First-principles data

Calculations on P2ScTa (#164) ((0001) in-plane biaxial strain of +2%) with DFT (PBEsol) yield a unit cell dimension a of 3.677 Å, a unit-cell parameter c of 11.86 Å, a D_calc of 6.886 g cm⁻³, a mean distance to the closest neighbouring atom of 2.548 Å, a smallest first-neighbour distance of scandium of 2.580 Å and a largest Sc–ligand distance in the first coordination shell of 2.698 Å.

Calculations on wurtzite gallium(III) arsenide (#186) with PET-MAD-S 1.6 (machine-learned potential) yield a mean atomic volume of 22.8 Å³ per atom. In experiments on GaAs (F-43m), the volume is 22.59 Å³/atom (diffraction).

With MACE-MPA-0 (machine-learned potential), we obtain for CaSrO4 (I422) an E_form of -1.95 eV atom⁻¹.

Calculations on ruthenium metal (Ru) ((10-10) in-plane biaxial strain of -1.5%) with GFN1-xTB (tight binding) yield a mean atomic volume of 13.8 Å³ per atom. As measured, unstrained Ru (P63/mmc) has a volume of 13.57 Å³/atom (diffraction).

Calculations on hexagonal-diamond germanium with Tersoff (force field) yield a mean atomic volume of 22.6 Å³ per atom. Experiment gives Ge (Fd-3m) a volume of 22.63 Å³/atom (diffraction).

Calculations on Fe6Co5Ni (Pmmm) with DFT (PBE) yield a D(E) averaged from about 0.4 eV below to about 0.4 eV above E_F of 0.842 states/eV per atom, a spin polarisation in the vicinity of the Fermi level of -62.29 % and a maximum local spin moment of 2.807 μB.

With r2SCAN meta-GGA, we obtain for ordered Hf0.5Ti0.5N (#123) a mean atomic volume of 10.6 Å³ per atom.

Calculations on BaC2Cl2N2PbS2 (#6) (under uniaxial strain of -2.4% in the [010] direction) with DFT (PBEsol) yield a mean atomic volume of 21.3 Å³ per atom.

Calculations on VSn2 (P6222) with optB86b-vdW yield a D(E) averaged from about 0.2 eV below to about 0.2 eV above E_F of 0.716 states/eV per atom, a spin polarisation in the vicinity of the Fermi level of 28.80 % and a maximum local spin moment of 0.501 μB.

Calculations on zinc-blende GaP (F-43m) with PET-MAD-S 1.6 (machine-learned potential) yield a mean atomic volume of 20.2 Å³ per atom. Experimentally, it has a volume of 20.24 Å³/atom (diffraction).

Calculations on MoIr (P-3m1) with TPSS yield a D(E) averaged from about 0.2 eV below to about 0.2 eV above E_F of 0.932 states/eV per atom.

With DFT (PBEsol), we obtain for GaIn2P3 (#156) an E_form of -0.24 eV atom⁻¹.

With DFT (PBE), we obtain for Hg4SSe3 (Cm) (on the lattice of Cd4SSe3) a theoretical band gap of 0.00 eV.

Calculations on Si6C5Ge (P3m1) with r²SCAN+rVV10 yield a D(E) averaged from about 0.4 eV below to about 0.4 eV above E_F of 0.127 states/eV per atom.

Calculations on CsGeClI2 (P4/mmm) with GW (G₀W₀@PBE) yield a theoretical minimum direct band gap of 0.709 eV.

With SCAN, we obtain for Zr4Si3Ge (P2/m) (on the lattice of Ti4Si3Ge) a D(E) averaged from about 0.2 eV below to about 0.2 eV above E_F of 0.327 states/eV per atom.

With DFT (PBE), we obtain for InN8Sc6Y (#12) (under uniaxial strain of +1.6% in the [001] direction) a mean atomic volume of 12.3 Å³ per atom.

With r2SCAN meta-GGA, we obtain for a sheet of PtSe2 (+3% biaxial strain in its plane) an ionization potential (IP) of 5.95 eV.

With r2SCAN meta-GGA, we obtain for zinc(II) selenide (ZnSe) a mean atomic volume of 22.8 Å³ per atom. Measurements on it find a volume of 22.55 Å³/atom (diffraction).

Calculations on Hg4SSe2Te (#8) (constrained to the Pb4SSe2Te lattice) with r²SCAN+rVV10 yield a theoretical band gap of 0.00 eV.

With DFT (PBEsol), we obtain for ordered Pd2Ge0.5Si0.5 (#187) a mean atomic volume of 14.2 Å³ per atom.

Calculations on FeMo2 (#164) (ordering with P-3m1 symmetry, 42% of pairs unlike) with EAM (force field) yield a mean atomic volume of 14.4 Å³ per atom.

Calculations on GaO6Sc3 (#146) (biaxially strained by +1% in the (0001) plane, cell otherwise fixed) with SCAN yield a theoretical band gap of 4.75 eV.

With r²SCAN+rVV10, we obtain for MoS4Zr (#187) a mean atomic volume of 20.2 Å³ per atom.

With DFT (PBEsol), we obtain for Y2MgZrO6 (P21/c) (on the lattice of Y2CdZrO6) a theoretical band gap of 3.45 eV.

With r2SCAN meta-GGA, we obtain for NaMnHg2F7 (Imma) a maximum local spin moment of 4.640 μB.

Calculations on beta-copper mercury iodide (biaxially strained by +2.4% in the (100) plane, cell otherwise fixed) with r2SCAN meta-GGA yield a mean distance to the closest neighbouring atom of 2.666 Å, a smallest first-neighbour distance of iodine of 2.631 Å and a largest I–ligand distance in the first coordination shell of 2.876 Å.

Calculations on niobium dioxide (NbO2) (#141) with SevenNet-0 (machine-learned potential) yield a mean atomic volume of 13.0 Å³ per atom. When NbO2 (I41/a) is measured, the volume is 11.72 Å³/atom (diffraction).

With mBJ, we obtain for S2SeTeZn4 (#160) a theoretical minimum direct band gap of 1.580 eV.

With PET-OMAD-S (machine-learned potential), we obtain for La4Sb3 (#220) (under uniaxial strain of -2.4% in the [111] direction) a strain energy of 2.595 meV/atom and an applied uniaxial stress (σ > 0 for tension) of -1.042 GPa.

With DFT (PBEsol), we obtain for Pb4SSe2Te (#12) a unit cell dimension a of 14.39 Å, a unit cell dimension b of 4.333 Å, a unit-cell parameter c of 7.481 Å, a D_calc of 8.287 g cm⁻³, a mean distance to the closest neighbouring atom of 3.026 Å and a lattice parameter β (conventional cell) of 99.84 °.

Calculations on ordered Hf0.5Zr0.5Se2 (#119) (biaxially strained by +2.25% in the (001) plane, cell otherwise fixed) with DFT (PBEsol) yield a mean distance to the closest neighbouring atom of 2.631 Å, a smallest first-neighbour distance of hafnium of 2.616 Å and a largest Hf–ligand distance in the first coordination shell of 2.695 Å.